Computed values

GGA-PBE gives a two-dimensional (2D) nanosheet of HfZrSiGeTe8 a lattice parameter along the a axis of 4.006 Å, a b-axis length of 11.03 Å, an average distance from each atom to its closest neighbor of 2.731 Å, a vertical distance between the top and bottom atoms of 7.416 Å, a minimum first-shell distance around Te of 2.642 Å and a maximum first-shell Te–neighbour separation r_max of 3.002 Å.
GGA-PBE predicts that orthorhombic La3TaO7 [Cmmm, No. 65] (+1% (001) biaxial strain) has a strain-induced change in total energy of 1.783 meV/atom and an average in-plane stress (σ_xx + σ_yy)/2 (tensile > 0) of 2.034 GPa.
rev-vdW-DF2 gives trigonal Pb3SnI8 [P3m1, No. 156] a V/N of 42 Å^3/atom.
GGA-PBEsol gives rhombohedral TiSi6C7 [R3m, No. 160] (+0.75% (0001) biaxial strain) a lattice parameter along the a axis of 3.127 Å, a unit-cell edge length c of 53.72 Å, a density of 3.290 g/cm^3, an average distance from each atom to its closest neighbor of 1.901 Å, a minimum first-shell distance around Ti of 1.982 Å and a maximum first-shell Ti–neighbour separation r_max of 2.055 Å.
GGA-PBE predicts that trigonal GeBiSb3Te7 [P3m1, No. 156] has a computed E_g (direct) of 0.177 eV.
HSE06@PBE predicts that a two-dimensional (2D) nanosheet of TlI has a computed E_gap of 3.3 eV.
GW (G0W0 from PBE) gives t-HfO2 a computed E_gap of 6.1 eV. Measurements on HfO2 (phase not stated) find a band gap of 6.0 eV (gate dielectric).
GGA-PBE predicts that rhombohedral Ca2N [R-3m, No. 166] (at 3 GPa) has a lattice parameter along the a axis of 3.542 Å, a unit-cell edge length c of 18.47 Å, a density of 2.337 g/cm^3, an average distance from each atom to its closest neighbor of 2.398 Å, a minimum first-shell distance around Ca of 2.398 Å and a maximum first-shell Ca–neighbour separation r_max of 2.398 Å. When Ca2N (R-3m) at ambient pressure is measured, a = 3.627, c = 18.972 Å (298 K, diffraction).
r2SCAN meta-GGA gives trigonal Pb2CdI6 [P3m1, No. 156] a computed E_g (direct) of 2.557 eV.
WC predicts that tetragonal Cs2TaNbO6 [P4/mmm, No. 123] has a computed E_gap of 1.4 eV.
rev-vdW-DF2 predicts that Ge4S3Se [Imm2] has a m_e* of 0.26 mₑ.
GGA-PBEsol predicts that 18R-ZnS has a V/N of 19 Å^3/atom. Measurements on ZnS (4-layer polytype, P63mc) find a volume of 19.81 Å³/atom (diffraction).